Q: What does HSE06 give for ZrIBr [No. 160]?
A: The theoretical band gap is 1.05 eV.

Task: estimate the r2SCAN+rVV10 result for CoWB [No. 62].
Answer: theoretical band gap 0.00 eV

Q: What does PBEsol give for YCo4Ge2 [P42/mnm]?
A: The theoretical band gap is 0.00 eV.

Q: What does HSE06 give for SrF₂ (strontium fluoride) [No. 62]?
A: The theoretical band gap is 9.31 eV.

Task: estimate the HSE06 result for K₅RbO₃ [No. 156].
Answer: theoretical band gap 3.00 eV

Q: What does HSE06 give for CaMgTe2 [P3m1]?
A: The theoretical band gap is 2.50 eV.

Task: estimate the HSE06 result for SnZrSeS₂ [No. 62].
Answer: theoretical band gap 1.24 eV

Q: What does HSE06 with spin-orbit coupling give for Sc₂ZnSe₄ [No. 227]?
A: The theoretical band gap is 0.77 eV.
Measurements on it find a band gap of 1.35 eV (powder, diffuse reflectance).